Simulation summary

With GGA-PBEsol, we obtain for ordered In₀.₅Al₀.₂₅Ga₀.₂₅P₀.₅As₀.₅ [Fmm2] a theoretical band gap of 0.7 eV. Calculations on TaNb5O15 [P1] with r²SCAN yield a theoretical band gap of 3.1 eV. Calculations on a (110)-oriented surface of zincblende SnC (H-passivated thin film, t = 3.6 Å) with HSE06@PBE yield a theoretical band gap of 3.9 eV. Calculations on a sheet of C [R3̄m] (2L) with LAK yield a theoretical band gap of 0.0 eV. Experiment gives C (graphene) a band gap of 0.5 eV (monolayer, film, epitaxial layer periodically bonded to SiC substrate, grown at 1360 C; not free-standing graphene, angle-resolved photoemission). Calculations on a (110)-oriented surface of ordered Hf₀.₅Ti₀.₅Se₂ [I4₁/amd] (d_slab = 12.5 Å) with LDA yield a theoretical band gap of 0.7 eV. Calculations on a (112̄0)-oriented surface of Pb₃S₂Se [P3̄m1] (d_slab = 8.6 Å) with GGA-PBEsol yield a theoretical band gap of 1.2 eV. Calculations on cubic double perovskite Cs₂AgInBr₆ with r²SCAN yield a theoretical band gap of 0.7 eV. In the lab, it shows an optical gap of 2.36 eV (powder, diffuse reflectance). With GGA-PBE, we obtain for the (11-20) surface of GaAlN2 [P3m1] (7.9 Å film) a theoretical band gap of 2.0 eV. With GGA-PBE, we obtain for a (001)-oriented surface of monteponite (CdO) (d_slab = 16.7 Å) a theoretical band gap of 0.0 eV. In experiments on bulk CdO (Fm-3m), the optical gap is 2.3 eV (direct). Calculations on ordered AlSb₀.₇₅As₀.₂₅ [P4̄3m] with revPBE+D3(BJ) yield a theoretical band gap of 0.8 eV. Calculations on a (101̄0)-oriented surface of Al₆As₅P [P31m] (d_slab = 12.1 Å) with r2SCAN+D3(BJ)-ATM yield a theoretical band gap of 2.0 eV. Calculations on a (100)-oriented surface of TaVN₂ (tantalum vanadium nitride) [Imm2] (d_slab = 5.8 Å) with GGA-PBE yield a theoretical band gap of 0.0 eV. With PBE+D3(BJ), we obtain for a sheet of In2SeS [P-3m1] (1 layer) a theoretical band gap of 1.8 eV. Calculations on a (101̄0)-oriented surface of hexagonal FeGe (d_slab = 11.5 Å) with GGA-PBE yield a theoretical band gap of 0.0 eV. In the lab, bulk FeGe (hexagonal kagome (CoSn type), P6/mmm) shows a band gap of 0 eV (metallic, no gap). With r²SCAN, we obtain for a sheet of ScSbSe₂Te [R3m] (3L) a theoretical band gap of 0.0 eV. With revPBE, we obtain for a (001)-oriented surface of W₂Re intermetallic [Fmmm] (d_slab = 13.2 Å) a theoretical band gap of 0.0 eV. Calculations on cubic Li₃Sb with optB88-vdW yield a theoretical band gap of 0.9 eV. Measurements on it find a band gap of 1.25 eV (β). Calculations on a (100)-oriented surface of Ag₃PS₄ [Pmn2₁] (d_slab = 11.3 Å) with PBE0@PBE yield a theoretical band gap of 3.6 eV. Experiment gives bulk Ag3PS4 (Pmn21) a band gap of 2.43 eV (powder, diffuse reflectance). Calculations on a (0001)-oriented surface of alpha-quartz SiO₂ [P3₁21] (d_slab = 9.1 Å) with PBE0@PBE yield a theoretical band gap of 6.4 eV. Measurements on bulk SiO2 (quartz, P3121) find a band gap of 9.0 eV (approximate). With HSE06@PBE, we obtain for a (100)-oriented surface of Ga₂AlSb₃ (gallium aluminum antimonide) [Imm2] (d_slab = 6.6 Å) a theoretical band gap of 0.6 eV. Calculations on a (110)-oriented surface of TiSnS₄ (titanium tin sulfide) [Imma] (d_slab = 7.5 Å) with HSE03 yield a theoretical band gap of 1.2 eV. Calculations on the (010) surface of HfZrH4 [C2/m] (7.0 Å film) with LDA yield a theoretical band gap of 0.0 eV. With HSE03, we obtain for the (11-20) surface of InBNP [P3m1] (5.1 Å film) a theoretical band gap of 0.9 eV. With PBE0@PBE, we obtain for ferroelectric orthorhombic HfO₂ a theoretical band gap of 6.9 eV. In the lab, HfO2 (P21/c) shows a band gap of 5.9 eV.